Simulation summary

formula	symmetry	system	observed	theory	calculated widest gap in the density of states around E_F [eV]	calculated energy gap between occupied and unoccupied states [eV]
Al5AsSb4	I-4	-	-	MS1	1.614	1.614
Bi4Si3O12 (bismuth orthosilicate)	I-43d, no. 220	-	optical gap = 4.35 eV (single crystal, transmission cut-off wavelength)	WC	3.974	3.974
Mg2NaP2Rb	P4mm, no. 99	Cs(Rb), 1 out of 8	-	PBEsol	1.206	1.206
RbKMgH4	I4mm	neutral K vacancy, 63-atom cell	-	PBEsol+D3(BJ)	3.280	0.000